ilmenite-type MgGeO3 by DD-RSH-CAM → calculated maximum bandgap in the neighbourhood of the Fermi energy 7.910 eV, calculated occupied-unoccupied gap 7.910 eV; vs expt.: MgGeO3 (Pbca): optical gap 5.68 eV (polycrystal, 295 K, diffuse reflectance)
orthorhombic Bi2Fr9Sb (No. 71) by r2SCAN → Fr3Bi–Fr3Sb mixing energy (Fm-3m endmembers as reference) 0.201 meV/atom
rhombohedral Al8MgSr3 (No. 160), Tl replacing Al (site 2 of 4), substituted fraction x = 1/32 by r2SCAN+D3(BJ)+SOC → DOS within ~0.4 eV of EF 0.503 states/eV per atom
monoclinic MoYN3 (No. 11), (110)-oriented surface, thickness t = 11.9 Å by r2SCAN+rVV10 → surface energy σ 1.12 J m-2
V2CGe (R3m), (11-20) surface, 4.4 Å film by HSE06 (remark: doubtful: it includes the strain energy of another functional's geometry) → surface energy σ 2.53 J m-2
PdZnF4 (I-4), Br substituting for F, 1 in 16 by HSE06 → energy of substitution 1.86 eV
hexagonal ordered Mg2PdGa0.5Al0.5 (No. 187), Pt replacing Pd (next to 3 Al and 8 Mg), substituted fraction x = 1/8 by r2SCAN → unit-cell parameter a 4.383 Å, lattice constant c 8.623 Å, doped-site bond distance d_avg, averaged over the 11 nearest neighbours 2.795 Å, atomic volume change ΔΩ/Ω0 -0.243 %
orthorhombic ordered In0.8Ga0.2P0.8As0.2 (No. 44), (100)-oriented surface, thickness t = 8.2 Å by LDA → electron affinity χ 4.22 eV
monoclinic TiZr2C2 (No. 12), (010)-oriented surface, thickness t = 7.0 Å by PBEsol → surface energy σ 1.81 J m-2
tetragonal RhFeSrAs2 (No. 119), (100)-oriented surface, thickness t = 4.0 Å by HSE06 (remark: doubtful: it includes the strain energy of another functional's geometry) → surface energy σ 0.44 J m-2
tetragonal ordered Ba0.5Sr0.5WO4 (No. 119) by PBEsol → me* 1.06 m₀
hexagonal Pd3Pt3Mo (No. 176), (0001)-oriented surface, thickness t = 6.7 Å by HSE06 → DOS within ~0.2 eV of EF 0.360 states/eV per atom
orthorhombic NiPdV2 (No. 65) by r2SCAN+rVV10 → DOS within ~0.4 eV of EF 0.886 states/eV per atom
Au4AgCu2Sn5 (P3m1), neutral Au vacancy (site 2 of 4), 36-atom cell by PBEsol → DOS within ~0.4 eV of EF 0.389 states/eV per atom
tetragonal SnHgCu2S4 (No. 121) by PBEsol → calculated occupied-unoccupied gap 0.021 eV
Ti6In2N (Fm-3m), (111) surface, 14.3 Å film by r2SCAN → surface energy σ 1.79 J m-2